C18H16Cl2N4Pd (P-1): calculated and measured properties

Volume
- expt.: 10.46 Å³/atom (100 K, diffraction)
- expt.: 10.83 Å³/atom (293 K, diffraction)
- calculated, r²SCAN+rVV10: 10.15 Å³/atom
- calculated, HSE06+D3: 10.62 Å³/atom
- calculated, r²SCAN+D3(BJ): 10.22 Å³/atom
- calculated, rVV10: 10.28 Å³/atom
- calculated, PET-OMat-S+D3(BJ) (machine-learned potential): 10.5 Å³/atom